{"compound": "Ti5VO10", "space_group": "Amm2", "method": "SevenNet-l3i5 (machine-learned potential)", "B0 [GPa]": 149}
{"compound": "W5Mo", "space_group": "Cmmm", "method": "PBE", "heat of formation [eV per atom]": 0.00}
{"compound": "HfO2", "space_group": "P42/nmc", "system": "(100) surface, 10.7 Å film", "lab value": "HfO2 (phase not stated): electron affinity = 2.5 eV", "method": "RPBE", "electron affinity χ [eV]": 1.69}
{"compound": "Ta2Mo2CN", "space_group": "I-4m2", "method": "r²SCAN", "average DOS within approximately ±0.4 eV of the Fermi level [states/eV per atom]": 0.429}
{"compound": "(10-10) LiAg surface", "space_group": "P63/mmc", "system": "film 5.1 angstroms in thickness", "method": "revPBE", "remark": "doubtful: it includes the strain energy of another functional's geometry", "E_surf [J/m2]": 0.55}
{"compound": "LiYHfZr", "space_group": "P3m1", "method": "rSCAN", "average DOS within approximately ±0.4 eV of the Fermi level [states/eV per atom]": 1.058}
{"compound": "barium carbonate (BaCO3)", "space_group": "R3m", "lab value": "BaCO3 (Pnma): volume = 15.19 Å³/atom (diffraction)", "method": "PBE", "average volume per atom [A^3/atom]": 15.9}
{"compound": "Hg3Zn3Te5Se", "space_group": "P31m", "method": "Stillinger-Weber (force field)", "B0 [GPa]": 50}
{"compound": "3R-molybdenum diselenide", "system": "ultrathin sheet, 1-layer", "method": "r2SCAN+D3(BJ)", "ionization potential (IP) [eV]": 5.55}
{"compound": "(0001) hcp palladium surface", "system": "film 9.1 angstroms in thickness", "method": "PBE", "average DOS within approximately ±0.2 eV of the Fermi level [states/eV per atom]": 2.336}
{"compound": "SnGe", "space_group": "R-3m", "method": "PBE", "heat of formation [eV per atom]": 0.03}
{"compound": "palladium ditelluride (PdTe2)", "system": "slab model of the (10-10) surface, approximately 10 Å thick", "method": "PBE", "electron work function [eV]": 4.70}
{"compound": "(100) MgZn2O3 surface", "space_group": "C2/m", "system": "film 8.9 angstroms in thickness", "method": "PBE+D3(BJ)", "electron affinity χ [eV]": 4.12}
{"compound": "O3-NaCrO2", "space_group": "R-3m", "method": "r²SCAN", "remark": "not the ground state", "highest spin moment of any atom [Bohr magnetons]": 2.894}
{"compound": "IrCu", "space_group": "P4/mmm", "system": "(110) surface, 3.8 Å film", "method": "PBEsol", "E_surf [J/m2]": 2.56}
{"compound": "lithium cuprate (Li2CuO2)", "space_group": "Immm", "system": "(010) surface, film 5.6 angstroms in thickness", "method": "r²SCAN", "remark": "doubtful: it includes the strain energy of another functional's geometry", "E_surf [J/m2]": 0.72}